Relaxed structures from a DFT study of Pd on B's site in BAs (F-43m)

They can include metastable forms and reference structures, such as a clean host or a free molecule. Learned potentials proposed many of the starting structures, and made any amorphous part.

A periodic cell (As27B26Pd, charge -1), relaxed in r2SCAN with forces of up to 0.17 eV/Å left:
54
Lattice="-7.1767 0 7.1767 0 7.1767 7.1767 -7.1767 7.1767 0" pbc="T T T"
B -7.163 4.773 2.432
B -9.567 7.182 2.427
B -4.788 7.172 2.421
B -7.187 9.58 2.428
As -3.587 3.59 3.592
As -5.975 5.978 3.615
As -8.376 8.378 3.615
B -4.775 4.781 4.816
B -7.176 7.178 4.809
B -9.576 9.576 4.815
As -5.997 3.578 5.981
As -8.38 5.976 5.987
As -3.569 6.001 5.985
As -10.781 8.357 5.984
As -5.972 8.379 5.986
As -8.354 10.779 5.982
B -4.821 2.362 7.18
B -7.179 4.783 7.188
B -9.577 7.173 7.189
B -4.775 7.183 7.189
B -7.172 9.573 7.188
B -9.529 11.995 7.182
As -8.376 3.576 8.368
As -10.788 5.979 8.367
As -5.979 5.984 8.373
As -8.373 8.372 8.373
As -3.562 8.376 8.367
As -10.764 10.766 8.371
As -5.976 10.778 8.37
As -13.14 8.413 8.52
As -8.393 13.116 8.533
B -9.567 4.792 9.567
B -4.785 4.786 9.572
B -7.175 7.178 9.576
B -9.567 9.569 9.572
B -4.783 9.563 9.568
As -8.372 5.982 10.768
As -10.771 8.368 10.756
As -5.98 8.374 10.77
As -13.163 10.761 10.757
As -8.365 10.771 10.758
As -10.76 13.164 10.758
B -9.596 7.202 11.922
B -7.198 9.605 11.92
B -14.33 11.929 11.92
B -11.931 14.33 11.923
B -11.955 9.576 11.967
B -9.574 11.956 11.968
As -8.535 8.56 13.003
As -12.993 12.978 13.005
As -10.764 10.766 13.178
Pd -7.186 7.172 14.21
B -9.588 9.598 14.336
B -11.942 11.935 14.337

A periodic cell (As27B26Pd, charge -1, atomic moments summing to 1.4 μB), relaxed in r2SCAN:
54
Lattice="-7.1767 0 7.1767 0 7.1767 7.1767 -7.1767 7.1767 0" pbc="T T T"
B -2.44 2.445 0.021
B -4.735 4.734 0.021
B -4.795 2.381 2.415
B -9.565 7.17 2.397
As -3.588 3.589 3.596
As -5.986 5.986 3.577
As -8.367 8.37 3.577
B -7.206 2.432 4.78
B -9.568 4.785 4.794
B -4.79 4.793 4.793
B -11.927 7.148 4.779
B -7.176 7.178 4.788
B -9.562 9.562 4.794
B -4.784 9.571 4.793
B -7.146 11.924 4.78
As -5.987 3.592 5.983
As -8.371 5.983 5.983
As -3.587 5.989 5.983
As -10.765 8.366 5.983
As -5.981 8.372 5.983
As -8.365 10.763 5.983
B -4.77 2.411 7.181
B -7.177 4.79 7.191
B -9.567 7.176 7.191
B -4.785 7.179 7.19
B -7.175 9.566 7.19
B -9.582 11.944 7.181
As -8.373 3.591 8.38
As -10.767 5.981 8.38
As -5.981 5.985 8.385
As -13.094 8.445 8.438
As -8.37 8.371 8.385
As -3.585 8.375 8.38
As -10.764 10.766 8.366
As -5.979 10.765 8.38
As -8.435 13.087 8.438
B -9.557 4.798 9.592
B -11.963 7.186 9.574
B -7.176 7.178 9.595
B -14.345 9.572 9.574
B -9.57 9.572 9.579
B -11.959 11.96 9.579
B -7.184 11.96 9.574
As -8.363 5.99 10.803
As -10.778 8.365 10.756
As -5.989 8.366 10.803
As -13.166 10.752 10.755
As -8.362 10.78 10.755
As -10.751 13.167 10.756
B -9.602 7.208 11.955
As -8.579 8.591 13.049
As -12.95 12.942 13.049
As -10.764 10.766 13.172
Pd -7.177 7.178 14.128

A periodic cell (As27B26Pd, charge +1), relaxed in r2SCAN with forces of up to 0.13 eV/Å left:
54
Lattice="-7.1767 0 7.1767 0 7.1767 7.1767 -7.1767 7.1767 0" pbc="T T T"
B -2.473 2.475 0.059
B -4.704 4.704 0.059
B -2.39 0.018 2.379
B -4.798 2.379 2.442
B -7.163 4.785 2.378
B -2.377 4.799 2.442
B -4.786 7.161 2.378
As -3.588 3.59 3.608
As -5.985 5.986 3.582
As -8.366 8.369 3.582
B -7.204 2.434 4.788
B -9.564 4.791 4.788
B -4.793 4.795 4.788
B -11.932 7.161 4.794
B -7.176 7.177 4.783
B -2.42 7.195 4.793
B -9.559 9.561 4.786
B -4.788 9.565 4.789
B -7.149 11.92 4.788
As -5.996 3.61 5.98
As -8.369 5.986 5.98
As -3.606 5.997 5.981
As -10.746 8.36 5.981
As -5.983 8.368 5.98
As -8.357 10.745 5.98
B -4.777 2.402 7.13
B -2.398 4.777 7.131
B -7.181 4.799 7.19
B -9.558 7.172 7.191
B -4.794 7.183 7.191
B -7.17 9.557 7.19
As -8.378 3.617 8.386
As -10.738 5.972 8.387
As -5.987 5.991 8.384
As -13.083 8.45 8.434
As -8.365 8.366 8.383
As -3.613 8.383 8.387
As -5.973 10.74 8.387
As -10.764 10.767 8.377
As -8.444 13.083 8.434
B -7.188 2.393 9.555
B -4.785 4.785 9.564
B -7.176 7.178 9.596
B -9.567 9.57 9.564
As -13.15 10.746 10.748
As -8.378 10.786 10.748
As -8.35 5.997 10.811
As -10.775 8.382 10.754
As -6.002 8.359 10.811
As -10.754 13.151 10.755
As -8.62 8.637 13.101
As -12.911 12.896 13.099
As -10.764 10.767 13.154
Pd -7.178 7.176 14.071

A periodic cell (As27B26Pd, charge +1, atomic moments summing to 1.4 μB), relaxed in r2SCAN:
54
Lattice="-7.1767 0 7.1767 0 7.1767 7.1767 -7.1767 7.1767 0" pbc="T T T"
B -2.412 0.023 2.419
B -4.782 2.395 2.392
B -0.018 2.418 2.42
B -7.157 4.761 2.42
B -2.393 4.785 2.392
B -4.764 7.155 2.418
As -3.588 3.59 3.588
As -5.982 5.982 3.603
As -8.37 8.374 3.603
B -4.766 0.014 4.759
B -7.166 2.414 4.758
B -9.57 4.783 4.792
B -4.781 4.783 4.793
B -0.01 4.765 4.758
B -7.176 7.178 4.794
B -2.409 7.165 4.759
B -9.571 9.572 4.793
B -4.782 9.573 4.792
As -5.989 3.595 5.979
As -8.374 5.981 5.981
As -3.592 5.991 5.98
As -10.76 8.365 5.98
As -5.978 8.374 5.981
As -8.363 10.761 5.979
B -9.589 2.418 7.175
B -4.786 2.393 7.151
B -7.178 4.788 7.18
B -2.389 4.786 7.151
B -9.569 7.174 7.181
B -4.783 7.182 7.181
B -7.174 9.567 7.18
B -4.763 11.937 7.175
As -8.373 3.592 8.364
As -10.765 5.979 8.363
As -5.982 5.986 8.367
As -8.37 8.369 8.367
As -3.587 8.377 8.363
As -10.764 10.766 8.39
As -5.98 10.764 8.364
As -13.046 8.491 8.538
As -8.483 13.041 8.539
B -4.792 4.793 9.569
B -7.176 7.178 9.567
B -9.56 9.562 9.569
As -8.37 5.982 10.754
As -10.759 8.378 10.769
As -5.983 8.373 10.754
As -13.154 10.771 10.769
As -8.375 10.761 10.769
As -10.77 13.154 10.769
As -8.521 8.531 13.015
As -13.008 13.001 13.015
As -10.764 10.766 13.167
Pd -7.176 7.178 14.329

A periodic cell (As27B26Pd, charge -3), relaxed in r2SCAN:
54
Lattice="-7.1767 0 7.1767 0 7.1767 7.1767 -7.1767 7.1767 0" pbc="T T T"
B -7.166 9.597 2.444
B -4.761 7.194 2.451
As -3.587 3.591 3.591
As -5.985 5.983 3.581
As -8.371 8.37 3.581
B -4.788 4.796 4.808
B -7.175 7.18 4.797
B -9.562 9.562 4.807
B -4.781 9.576 4.803
B -7.15 11.926 4.779
As -5.977 3.574 5.984
As -8.379 5.981 5.983
As -3.571 5.993 5.99
As -10.795 8.379 5.981
As -5.976 8.378 5.992
As -8.365 10.776 5.987
Pd -6.993 0.142 7.097
B -7.177 4.777 7.186
B -9.586 7.181 7.185
B -4.784 7.175 7.193
B -11.919 9.622 7.221
B -7.181 9.568 7.192
B -9.537 11.989 7.214
As -8.372 3.567 8.376
As -10.797 5.986 8.376
As -5.982 5.977 8.382
As -8.379 8.372 8.381
As -3.57 8.368 8.375
As -10.722 10.809 8.354
As -5.988 10.782 8.376
As -8.351 13.166 8.41
As -12.983 8.56 8.586
B -9.558 4.802 9.568
B -7.173 7.182 9.588
B -9.571 9.573 9.589
B -4.794 9.56 9.574
B -11.957 11.961 9.588
B -7.208 11.968 9.583
B -9.553 14.322 9.578
As -8.37 5.986 10.787
As -10.761 8.352 10.786
As -5.979 8.377 10.791
As -13.18 10.769 10.779
As -8.36 10.764 10.762
As -10.761 13.176 10.758
B -9.592 7.219 11.961
B -7.226 9.587 11.958
B -9.576 11.956 11.966
B -11.951 14.303 11.951
As -13.028 12.996 13.03
As -8.496 8.498 13.058
As -10.762 10.766 13.183
B -9.584 9.582 14.333
B -11.953 11.939 14.335

A periodic cell (As27B26Pd, charge -2, atomic moments summing to 0.7 μB), relaxed in r2SCAN with forces of up to 0.15 eV/Å left:
54
Lattice="-7.1767 0 7.1767 0 7.1767 7.1767 -7.1767 7.1767 0" pbc="T T T"
B -4.785 2.39 2.398
B -7.181 4.791 2.422
B -9.554 7.17 2.421
B -4.778 7.201 2.427
B -7.157 9.583 2.428
As -3.582 3.596 3.595
As -5.977 5.992 3.595
As -8.361 8.378 3.595
B -7.199 2.432 4.771
B -9.565 4.787 4.804
B -4.778 4.795 4.81
B -7.17 7.184 4.808
B -9.562 9.573 4.811
As -5.979 3.584 5.991
As -8.369 5.986 5.995
As -3.564 5.996 5.991
As -10.776 8.374 5.992
As -5.97 8.383 5.995
As -8.359 10.784 5.991
B -9.579 2.422 7.175
B -11.937 4.769 7.175
B -7.169 4.789 7.197
B -9.57 7.184 7.197
B -4.77 7.185 7.197
B -11.953 9.584 7.215
B -7.17 9.58 7.197
B -9.555 11.97 7.213
As -8.362 3.577 8.379
As -10.784 5.992 8.379
As -5.973 5.99 8.388
As -8.367 8.379 8.388
As -3.556 8.377 8.38
As -10.754 10.777 8.374
As -5.977 10.791 8.38
As -13.1 8.444 8.495
As -8.396 13.121 8.474
B -9.555 4.802 9.574
B -7.17 7.185 9.595
B -9.563 9.578 9.592
B -11.952 11.969 9.592
As -8.367 5.988 10.791
As -10.767 8.366 10.769
As -5.973 8.38 10.791
As -13.165 10.766 10.77
As -8.351 10.781 10.768
As -10.746 13.181 10.766
B -9.593 7.217 11.943
B -14.32 11.932 11.945
B -11.926 14.328 11.944
B -11.95 9.582 11.981
As -8.536 8.559 13.013
As -12.981 12.977 13.009
As -10.757 10.773 13.192
Pd -7.149 7.199 14.185

A periodic cell (As27B26Pd, atomic moments summing to 0.7 μB), relaxed in r2SCAN:
54
Lattice="-7.1767 0 7.1767 0 7.1767 7.1767 -7.1767 7.1767 0" pbc="T T T"
B -2.437 2.454 0.023
B -4.728 4.736 0.022
B -2.384 0.017 2.401
B -4.786 2.389 2.418
B -0.005 2.404 2.405
B -7.16 4.787 2.403
B -4.781 7.173 2.401
As -3.582 3.595 3.6
As -5.976 5.988 3.598
As -8.365 8.378 3.599
B -7.194 2.438 4.767
B -9.564 4.79 4.793
B -4.778 4.794 4.802
B -11.925 7.164 4.771
B -7.17 7.183 4.797
B -9.561 9.574 4.802
As -5.99 3.6 5.982
As -8.369 5.987 5.985
As -3.584 6.004 5.985
As -10.757 8.364 5.984
As -5.973 8.38 5.986
As -8.35 10.767 5.983
B -4.793 2.388 7.156
B -7.174 4.796 7.191
B -2.371 4.803 7.156
B -9.561 7.178 7.192
B -4.78 7.189 7.192
B -7.166 9.571 7.191
As -8.372 3.601 8.378
As -10.757 5.981 8.379
As -5.978 5.993 8.38
As -8.363 8.374 8.38
As -3.584 8.386 8.379
As -10.759 10.772 8.377
As -5.969 10.765 8.379
As -13.104 8.437 8.478
As -8.414 13.107 8.477
B -9.554 4.802 9.595
B -4.78 4.792 9.571
B -7.171 7.183 9.589
B -9.561 9.575 9.57
As -8.356 5.995 10.793
As -10.767 8.38 10.758
As -5.985 8.372 10.792
As -13.153 10.759 10.756
As -8.365 10.786 10.755
As -10.75 13.164 10.758
B -9.594 7.202 11.947
B -14.324 11.929 11.945
B -11.955 9.576 11.969
As -8.577 8.606 13.048
As -12.942 12.938 13.049
As -10.759 10.771 13.171
Pd -7.172 7.184 14.14

A periodic cell (As64B63Pd, charge -1), relaxed in r2SCAN:
128
Lattice="-9.5689 0 9.5689 0 9.5689 9.5689 -9.5689 9.5689 0" pbc="T T T"
B -4.8 7.182 2.381
B -11.916 9.571 2.364
As -3.586 3.585 3.581
As -5.983 5.978 3.584
As -8.365 8.375 3.59
As -10.748 10.776 3.584
B -4.787 4.776 4.781
B -0.004 4.786 4.786
B -11.955 7.176 4.777
B -7.174 7.176 4.788
B -9.566 9.566 4.784
B -11.962 11.951 4.781
As -5.99 3.583 5.98
As -8.372 5.981 5.977
As -3.589 5.978 5.975
As -10.765 8.374 5.977
As -5.971 8.376 5.978
As -13.164 10.764 5.982
As -8.369 10.766 5.976
As -10.767 13.152 5.974
B -9.574 16.667 7.107
B -4.808 2.375 7.183
B -7.183 4.782 7.182
B -9.569 7.176 7.175
B -4.773 7.18 7.179
B -11.967 9.563 7.176
B -7.171 9.568 7.174
B -9.569 11.954 7.173
B -11.972 14.333 7.171
As -8.386 3.585 8.371
As -10.769 5.983 8.367
As -5.975 5.983 8.367
As -13.169 8.373 8.371
As -8.37 8.374 8.368
As -3.563 8.386 8.363
As -15.585 10.755 8.392
As -10.768 10.763 8.369
As -5.97 10.765 8.365
As -13.171 13.147 8.369
As -8.368 13.149 8.365
As -10.767 15.522 8.356
Pd -9.501 0.096 9.522
B -9.572 4.788 9.566
B -4.773 4.793 9.566
B -11.967 7.176 9.565
B -7.172 7.177 9.565
B -14.371 9.561 9.57
B -9.57 9.565 9.566
B -4.77 9.567 9.561
B -16.735 11.996 9.597
B -11.97 11.952 9.565
B -7.17 11.953 9.563
B -9.569 14.334 9.563
B -11.948 16.726 9.56
B -7.163 16.689 9.555
As -3.56 10.767 10.739
As -10.762 3.588 10.758
As -13.166 5.985 10.761
As -8.372 5.985 10.759
As -15.582 8.38 10.759
As -10.77 8.373 10.761
As -5.972 8.377 10.755
As -13.169 10.761 10.761
As -8.371 10.764 10.759
As -10.769 13.148 10.759
As -5.972 13.149 10.759
As -15.534 13.183 10.76
As -13.154 15.545 10.753
As -8.367 15.521 10.765
As -10.762 17.811 10.824
As -17.821 10.923 10.975
B -11.96 4.785 11.95
B -4.772 7.181 11.949
B -4.77 11.946 11.949
B -7.173 4.796 11.963
B -9.572 7.176 11.956
B -16.715 9.593 12.013
B -11.969 9.565 11.957
B -7.173 9.565 11.955
B -19.117 12.039 12.028
B -14.359 11.961 11.96
B -9.569 11.954 11.958
B -7.172 14.332 11.961
B -11.958 14.352 11.955
B -9.555 16.699 11.991
As -8.374 8.374 13.149
As -5.978 10.765 13.149
As -13.158 13.158 13.147
As -15.54 15.559 13.148
As -13.143 17.945 13.145
As -10.77 5.982 13.152
As -13.169 8.375 13.152
As -15.528 10.759 13.181
As -10.771 10.763 13.15
As -17.944 13.2 13.189
As -8.374 13.151 13.157
As -10.758 15.534 13.165
B -11.964 7.178 14.344
B -7.179 7.172 14.343
B -14.353 9.58 14.35
B -9.575 9.562 14.346
B -4.782 9.57 14.346
B -11.965 11.965 14.343
B -14.352 14.354 14.347
B -9.569 14.363 14.337
B -7.184 11.946 14.355
B -16.742 11.964 14.352
As -10.771 8.373 15.544
As -13.178 10.761 15.516
As -15.547 13.154 15.545
As -10.765 13.195 15.51
As -17.946 15.516 15.51
As -13.16 15.558 15.541
As -15.557 17.939 15.543
As -8.398 10.766 15.553
B -11.995 9.598 16.691
B -14.347 11.962 16.736
B -9.601 12.021 16.687
B -16.743 14.346 16.735
B -11.966 14.363 16.733
B -14.361 16.742 16.743
B -7.217 9.554 16.757
As -10.914 10.918 17.765
As -17.906 17.724 17.836
As -13.177 13.187 17.937
As -15.534 15.525 17.94
B -11.991 12.01 19.099
B -14.36 14.355 19.13

A periodic cell (As64B63Pd, charge +1), relaxed in r2SCAN with forces of up to 0.26 eV/Å left:
128
Lattice="-9.5689 0 9.5689 0 9.5689 9.5689 -9.5689 9.5689 0" pbc="T T T"
B -4.795 4.793 0.004
B -2.403 0.027 2.402
B -7.176 4.783 2.392
B -2.381 4.753 2.382
B -9.553 7.181 2.406
B -4.768 7.156 2.396
B -9.55 11.962 2.43
B -7.067 9.544 2.501
As -3.586 3.576 3.585
As -5.976 5.971 3.592
As -8.355 8.368 3.616
As -10.754 10.761 3.605
B -4.784 0.022 4.783
B -9.564 4.793 4.772
B -4.783 4.769 4.785
B -0.007 4.791 4.793
B -11.956 7.184 4.785
B -7.171 7.157 4.799
B -2.394 7.158 4.772
B -9.56 9.562 4.797
B -4.786 9.556 4.782
B -11.956 11.958 4.789
B -7.17 11.96 4.797
As -5.982 3.576 5.982
As -8.372 5.967 5.991
As -3.591 5.972 5.977
As -10.759 8.371 5.989
As -5.982 8.367 5.982
As -13.15 10.766 5.986
As -8.37 10.766 5.989
As -10.764 13.158 5.986
B -2.503 9.551 7.063
B -7.165 0.027 7.165
B -7.186 4.753 7.187
B -2.392 4.785 7.177
B -14.35 7.184 7.179
B -9.567 7.165 7.181
B -4.796 7.158 7.173
B -11.956 9.566 7.181
B -7.178 9.561 7.178
B -14.347 11.958 7.18
B -9.567 11.962 7.18
B -4.798 11.961 7.167
B -7.183 14.366 7.182
As -8.392 3.551 8.385
As -10.764 5.969 8.373
As -5.992 5.967 8.371
As -13.148 8.371 8.377
As -8.374 8.368 8.373
As -3.612 8.373 8.355
As -15.533 10.762 8.383
As -10.762 10.766 8.374
As -5.988 10.766 8.369
As -13.152 13.158 8.373
As -8.374 13.161 8.374
As -10.763 15.552 8.374
B -2.437 11.971 9.54
Pd -9.567 0.236 9.566
B -9.569 4.766 9.568
B -4.776 4.79 9.561
B -16.73 7.18 9.584
B -11.956 7.165 9.57
B -7.181 7.166 9.566
B -2.401 7.186 9.552
B -14.34 9.562 9.576
B -9.568 9.565 9.568
B -4.796 9.563 9.561
B -16.71 11.959 9.587
B -11.957 11.961 9.569
B -7.179 11.962 9.568
B -9.568 14.359 9.569
As -10.751 3.551 10.746
As -13.146 5.966 10.764
As -8.376 5.97 10.761
As -15.521 8.368 10.782
As -10.763 8.368 10.762
As -5.99 8.372 10.758
As -13.148 10.765 10.767
As -8.375 10.767 10.762
As -3.602 10.764 10.75
As -15.524 13.174 10.778
As -10.762 13.161 10.762
As -5.984 13.159 10.763
As -13.165 15.551 10.767
As -8.372 15.551 10.765
As -10.843 17.861 10.854
As -17.705 10.818 11.006
B -9.57 7.166 11.955
B -4.788 7.184 11.956
B -11.959 9.561 11.959
B -7.181 9.566 11.956
B -14.339 11.96 11.967
B -9.569 11.961 11.958
B -4.788 11.957 11.956
B -16.742 14.355 11.964
B -11.954 14.365 11.954
As -10.766 5.968 13.145
As -8.378 8.371 13.147
As -10.768 10.765 13.148
As -5.987 10.767 13.149
As -13.154 8.366 13.155
As -15.495 10.768 13.21
As -17.929 13.175 13.184
As -13.152 13.17 13.151
As -8.374 13.158 13.152
As -15.549 15.554 13.156
As -10.765 15.55 13.163
As -13.168 17.935 13.167
B -7.181 7.183 14.349
B -9.575 9.563 14.34
B -11.969 11.961 14.338
B -7.181 11.957 14.349
B -14.353 14.36 14.352
As -10.781 8.372 15.524
As -13.214 10.768 15.491
As -8.386 10.764 15.534
As -10.777 13.18 15.515
As -17.94 15.551 15.541
As -13.157 15.556 15.546
As -15.538 17.935 15.536
As -15.555 13.17 15.553
B -9.583 7.187 16.737
B -9.596 11.972 16.698
B -11.967 14.356 16.738
As -11.013 10.84 17.69
As -13.189 13.18 17.928
As -15.54 15.55 17.939
As -17.85 17.86 17.863

A periodic cell (As64B63Pd, atomic moments summing to 0.7 μB), relaxed in r2SCAN with forces of up to 0.12 eV/Å left:
128
Lattice="-9.5689 0 9.5689 0 9.5689 9.5689 -9.5689 9.5689 0" pbc="T T T"
B -7.158 7.154 0.006
B -2.38 0.018 2.376
B -9.555 7.158 2.403
B -4.778 7.166 2.39
B -7.091 9.564 2.474
As -3.584 3.58 3.581
As -5.979 5.973 3.586
As -8.36 8.373 3.595
As -10.747 10.767 3.585
B -4.784 0.012 4.782
B -4.785 4.771 4.782
B -0.001 4.792 4.791
B -11.955 7.181 4.778
B -7.175 7.166 4.788
B -2.393 7.167 4.775
B -9.562 9.564 4.785
B -4.786 9.567 4.78
B -11.955 11.953 4.779
As -5.986 3.579 5.981
As -8.373 5.975 5.981
As -3.59 5.973 5.975
As -10.76 8.374 5.979
As -5.98 8.371 5.977
As -13.153 10.766 5.982
As -8.37 10.766 5.98
As -10.763 13.154 5.977
B -7.19 0.012 7.185
B -7.186 4.768 7.182
B -14.353 7.179 7.177
B -9.568 7.17 7.175
B -4.79 7.167 7.173
B -0.008 7.153 7.154
B -11.959 9.565 7.176
B -7.177 9.564 7.174
B -14.357 11.952 7.18
B -9.568 11.957 7.174
B -11.964 14.342 7.171
B -7.179 14.357 7.176
As -8.386 3.565 8.378
As -10.764 5.976 8.368
As -5.985 5.974 8.368
As -13.154 8.372 8.373
As -8.374 8.37 8.37
As -3.596 8.374 8.357
As -15.551 10.762 8.388
As -10.764 10.765 8.371
As -5.983 10.765 8.365
As -13.159 13.154 8.371
As -8.372 13.154 8.369
As -10.766 15.535 8.365
Pd -9.566 0.183 9.556
B -9.57 4.774 9.565
B -4.774 4.793 9.563
B -11.959 7.17 9.566
B -7.178 7.171 9.565
B -2.402 7.163 9.553
B -14.349 9.562 9.572
B -9.569 9.565 9.567
B -4.788 9.564 9.559
B -16.709 11.986 9.59
B -11.961 11.957 9.567
B -7.176 11.957 9.565
B -9.568 14.346 9.566
B -4.795 14.361 9.566
As -10.755 3.565 10.749
As -3.589 10.767 10.742
As -13.152 5.974 10.762
As -8.375 5.976 10.759
As -15.541 8.372 10.772
As -10.765 8.37 10.761
As -5.983 8.374 10.756
As -13.155 10.764 10.765
As -8.373 10.764 10.761
As -15.525 13.182 10.766
As -10.764 13.154 10.762
As -5.979 13.153 10.76
As -13.163 15.546 10.758
As -8.367 15.534 10.765
As -10.822 17.828 10.827
As -17.731 10.869 10.985
B -11.952 4.767 11.949
B -7.172 4.792 11.962
B -9.57 7.17 11.956
B -4.783 7.182 11.952
B -11.961 9.562 11.958
B -7.178 9.565 11.957
B -19.11 11.993 12.002
B -14.347 11.962 11.963
B -9.569 11.956 11.959
B -4.781 11.952 11.954
B -7.173 14.34 11.961
B -11.956 14.359 11.954
As -10.766 5.974 13.149
As -8.377 8.372 13.15
As -13.154 13.164 13.149
As -13.159 8.37 13.154
As -15.508 10.764 13.195
As -10.769 10.764 13.152
As -5.984 10.766 13.152
As -17.937 13.185 13.182
As -8.375 13.154 13.156
As -10.761 15.545 13.16
As -15.547 15.558 13.154
As -13.158 17.94 13.155
B -9.576 9.562 14.346
B -11.967 11.962 14.341
B -14.353 14.359 14.348
B -9.568 14.363 14.338
B -7.181 7.18 14.35
B -16.74 11.963 14.357
B -7.184 11.951 14.355
As -10.776 8.371 15.537
As -13.201 10.764 15.502
As -8.393 10.764 15.548
As -15.553 13.165 15.548
As -10.772 13.187 15.514
As -17.944 15.541 15.536
As -13.158 15.559 15.542
As -15.549 17.939 15.546
B -12.048 9.567 16.653
B -14.361 11.963 16.735
B -9.6 11.992 16.696
B -11.967 14.361 16.735
As -10.991 10.88 17.713
As -13.186 13.186 17.93
As -15.54 15.542 17.94
As -17.877 17.812 17.872
B -12.007 11.993 19.103

A periodic cell (As64B63Pd, charge -1), relaxed in r2SCAN with forces of up to 0.17 eV/Å left:
128
Lattice="-9.5689 0 9.5689 0 9.5689 9.5689 -9.5689 9.5689 0" pbc="T T T"
B -11.965 9.556 2.413
B -7.176 9.589 2.418
B -0.002 2.467 2.465
As -3.589 3.589 3.585
As -5.987 5.981 3.583
As -8.377 8.372 3.59
As -10.765 10.77 3.595
B -2.399 2.39 4.789
B -9.567 4.789 4.777
B -4.789 4.785 4.782
B -7.178 7.181 4.786
B -9.57 9.571 4.786
As -5.988 3.585 5.979
As -8.373 5.982 5.979
As -3.588 5.981 5.977
As -10.768 8.375 5.98
As -5.975 8.373 5.981
As -13.169 10.764 5.982
As -8.371 10.764 5.98
As -10.768 13.156 5.978
B -4.807 2.382 7.185
B -7.179 4.788 7.178
B -9.571 7.18 7.175
B -4.772 7.185 7.181
B -11.97 9.569 7.175
B -7.172 9.57 7.176
B -9.571 11.959 7.174
B -11.965 14.348 7.177
As -8.382 3.591 8.368
As -10.768 5.984 8.37
As -5.975 5.985 8.369
As -13.169 8.373 8.369
As -8.371 8.374 8.37
As -3.562 8.382 8.374
As -15.588 10.748 8.376
As -10.77 10.764 8.369
As -5.971 10.763 8.37
As -13.167 13.152 8.37
As -8.372 13.152 8.368
As -10.758 15.544 8.362
B -11.975 2.427 9.546
Pd -19.052 9.566 9.535
B -7.186 2.412 9.583
B -9.572 4.79 9.566
B -4.783 4.79 9.569
B -11.969 7.18 9.563
B -7.172 7.18 9.566
B -14.373 9.567 9.563
B -9.571 9.569 9.565
B -4.77 9.57 9.564
B -11.969 11.958 9.565
B -7.172 11.959 9.563
B -9.569 14.348 9.562
B -11.952 16.733 9.576
As -15.585 8.379 10.746
As -10.766 3.597 10.765
As -13.17 5.986 10.759
As -8.372 5.984 10.759
As -10.77 8.372 10.76
As -5.97 8.375 10.758
As -13.17 10.761 10.756
As -8.37 10.764 10.761
As -3.563 10.761 10.752
As -15.542 13.172 10.758
As -10.766 13.153 10.756
As -5.974 13.153 10.758
As -13.156 15.54 10.757
As -8.373 15.544 10.757
As -17.882 10.933 10.941
As -10.826 17.833 10.887
B -14.374 7.188 11.947
B -4.772 11.954 11.949
B -11.967 4.794 11.954
B -7.178 4.791 11.959
B -9.57 7.178 11.955
B -4.773 7.18 11.954
B -11.968 9.57 11.953
B -7.172 9.568 11.954
B -14.359 11.962 11.955
B -9.57 11.959 11.954
B -11.959 14.35 11.957
B -7.178 14.348 11.951
B -9.572 16.702 11.998
As -13.166 8.372 13.147
As -8.372 8.373 13.149
As -10.766 10.761 13.149
As -5.974 10.764 13.149
As -13.159 13.155 13.148
As -15.543 15.553 13.146
As -10.767 5.981 13.153
As -15.539 10.764 13.17
As -17.948 13.194 13.189
As -8.373 13.155 13.151
As -10.761 15.527 13.172
As -13.161 17.948 13.165
B -9.573 4.783 14.346
B -11.964 7.182 14.344
B -7.175 7.171 14.34
B -14.353 9.571 14.35
B -9.57 9.567 14.345
B -4.779 9.564 14.34
B -11.96 11.965 14.341
B -7.18 11.955 14.346
B -14.352 14.354 14.346
B -11.959 16.745 14.349
B -16.747 11.967 14.354
As -10.759 8.366 15.542
As -13.165 10.763 15.527
As -8.378 10.76 15.544
As -15.544 13.152 15.547
As -10.761 13.183 15.516
As -17.946 15.509 15.505
As -13.157 15.552 15.544
As -15.531 17.943 15.517
B -7.162 9.538 16.699
B -11.966 9.585 16.716
B -14.346 11.962 16.742
B -9.579 12.007 16.693
B -16.745 14.344 16.734
B -11.96 14.358 16.736
B -19.126 16.666 16.664
B -14.358 16.743 16.736
As -10.858 10.908 17.812
As -17.837 17.746 17.752
As -13.168 13.177 17.941
As -15.533 15.523 17.937
B -14.35 14.35 19.126
B -16.727 16.698 19.103
